Computed values

compound & symmetry & case & method & remark & result & experiment \\
\hline
ScOs2 & P63/mmc & - & GGA-PBEsol & not checked against measurements & electron-phonon coupling strength λ 0.844; electron–phonon transport coupling parameter λtr for current along a 0.821; λtr along the c axis 0.833; logarithmic average phonon frequency ω_log 13.9 meV & electron–phonon coupling constant = 0.64 (hexagonal Laves C14, MgZn2-type, by McMillan's formula, heat capacity with McMillan inversion) \\
gas-phase OsO₄ + BH₃ → OsH(O)₃(BH₂O) addition intermediate & - & singlet, with both the reactant and the product bonds & ωB97X-D3(BJ) & - & length of the B–H bond that is cleaved in the reaction 1.30 angstrom; MBO(B–H) for the bond broken during the reaction 0.64; d(Os–H) for the bond formed by the reaction 1.96 angstrom; Os-H MBO (bond formed on reaction) 0.28; d(B–O) for the bond formed by the reaction 1.54 angstrom; B-O MBO (bond formed on reaction) 0.68 & - \\
Cu (111), bare & - & reaction Hf(OtBu)4 → C16H35HfO4* + H* (by C-H scission; Hf(OtBu)4 = tetrakis(tert-butoxo)hafnium) at a full inhibitor layer of acetic acid (bound by AcOH → C2H3O2* + ½ H2; 6.7 per nm²), less one molecule per cell,, cell footprint 1.48 nm², gas pressure set to 10 Pa & transition-state theory on optB88-vdW//r2SCAN+rVV10 & not checked against measurements; the inhibitors move aside, over an unknown barrier; with estimated vibrations & activation energy of the reaction from the adsorbed state, from the local Arrhenius slope at 250 °C 1.92 eV; log10[k(250 °C)/s⁻¹] for the adsorbed precursor state reacting -6.9; common logarithm of the rate coefficient for the reverse process (per second) at 250 °C 9.6; log10 of the reactive uptake coefficient at 250 °C -18.3 & - \\
interstitial carbon near the interfaces of SiO₂ on the polar basal faces of 4H-SiC & - & 2.4 Å into the 4H-SiC from interface 2, the C face, (000-1), of 4H-SiC against SiO2, bonded to 2 C at charge +2, bonded to 2 C + 2 Si at charge -2 & HSE & one site in one model & spin-only total magnetic moment of the supercell, charge state -1 1 μ_B; shortest interatomic distance from the C atom to a bonded neighbor, C, charge state -1 1.47 angstrom; IAO atomic charge of C for the defect in charge state -1 -0.49 e; Hirshfeld spin population of the most spin-polarized atom, C, charge state -1 0.32 μ_B & - \\